Crystal & Symmetry & System & Functional & Result & expt. \\
\hline
TiReB & Cmcm & (1 0 1) face & r2SCAN & γ$_{surf}$ 3.25 J/m2 & - \\
X2 phase yttrium orthosilicate & - & (1 1 -1) face & r2SCAN & γ$_{surf}$ 1.28 J/m2 & - \\
Zr2VAl3 & R-3m & - & r2SCAN & mean atomic volume 17.9 Å3/atom & - \\
CuHgInTe$_{3}$ & Cm & - & HSE06 & E$_{f}$ -0.37 eV per atom & - \\
K$_{2}$CrO$_{3}$ & C2/c & - & HSE06 & computed E$_{gap}$ 3.50 eV & - \\
ottemannite tin sesquisulfide & - & - & HSE06+D3 & mean atomic volume 22.3 Å3/atom & volume = 23.28 Å³/atom (diffraction) \\
ScWB3 & Cmcm & (131) surface & the study of adsorption in HSE06+D4 (starting from r²SCAN's structures) & HSE06-D4 E$_{ad}$ of O -2.53 eV & - \\
Ga$_{2}$Al$_{2}$TiO$_{8}$ & C2/m & - & r2SCAN & mass per unit volume 4.47 g/cm3; energy relative to competing phases 10 meV/atom; cohesive energy 5.93 eV per atom & - \\
MgZr6Sn & P-6m2 & - & PBEsol & mass per unit volume 6.64 g/cm3; energy relative to competing phases 5 meV/atom; total DOS at the Fermi energy 0.49 per eV per atom & - \\
Cu$_{2}$MgGeTe$_{4}$ & I-42m & - & r2SCAN & G 22 GPa; elastic modulus (E) 57 GPa & - \\
TlBiS2 & R-3m & - & HSE06 with spin-orbit coupling where it matters, averaged at 300 K, over all directions & HSE06 mean hole effective mass m$_{h}$* 0.23 m₀ & - \\
OsPdAl$_{2}$ & P4/mmm & (1 0 3) face & r2SCAN & workfunction 4.51 eV & - \\
Cu3ErNi4O12 & Im-3, cubic & - & r2SCAN & G 102 GPa; elastic modulus (E) 266 GPa & - \\
TaTeS & P21/m & - & r²SCAN+rVV10 & exfoliation energy excluding the vdW contribution 4.9 meV/Å² & - \\
Ca$_{2}$Al$_{3}$Si & P6/mmm & (10-12) face & r2SCAN & γ$_{surf}$ 1.03 J/m2 & - \\
YHf3N & Pmn21 & - & r2SCAN & G 54 GPa; elastic modulus (E) 137 GPa & - \\
ScV$_{2}$O$_{6}$ & Cm & - & r²SCAN+U & G 36 GPa; elastic modulus (E) 100 GPa & - \\
CuHg2GaTe4 & Pmn21 & - & r²SCAN+rVV10 & mean atomic volume 30.6 Å3/atom & - \\
TaNb2Pd & Cmmm & - & r2SCAN & mean atomic volume 17.1 Å3/atom & - \\
CoGa$_{7}$Si$_{8}$O$_{28}$ & P1 & - & r2SCAN & mean atomic volume 11.0 Å3/atom & - \\
La2O2Se & P-3m1 & - & r²SCAN+rVV10 & G 52 GPa; elastic modulus (E) 133 GPa & - \\
Ba$_{2}$PdO$_{3}$ & Immm & - & HSE06 & computed E$_{gap}$ 1.68 eV & - \\
CdBeSe$_{2}$ & I-42d & - & r²SCAN+rVV10 & computed direct band gap 2.32 eV & - \\
Cu$_{2}$GaBSe$_{4}$ & I-4 & - & r2SCAN & mass per unit volume 5.64 g/cm3; energy relative to competing phases 37 meV/atom; cohesive energy 3.73 eV per atom & - \\
Sc2FeIr5B2 & P4/mbm & neutral Fe vacancy, Fe-rich & r2SCAN & formation energy E$_{f}$ 1.80 eV & - \\
TbIrGa3 & Pnma & (212) surface & r2SCAN & γ$_{surf}$ 1.35 J/m2 & - \\
scandium monosilicide & Pnma & (2 1 1) face & r2SCAN & γ$_{surf}$ 1.42 J/m2 & - \\
Ca$_{2}$Rh$_{3}$Si & R-3m & - & r2SCAN & bulk modulus B$_{0}$ 129 GPa & - \\
Zr$_{2}$Zn$_{2}$Al & Cmmm & - & r2SCAN & bulk modulus B$_{0}$ 114 GPa & - \\
Sr$_{3}$MgAu$_{3}$ & C2/m & - & r2SCAN & mean atomic volume 28.4 Å3/atom & - \\
Pb$_{15}$TaTe$_{24}$ & P1 & - & r²SCAN+rVV10 & bulk modulus B$_{0}$ 27 GPa & - \\
TlSbO$_{3}$ & R-3 & - & r2SCAN & E$_{f}$ -1.40 eV per atom & - \\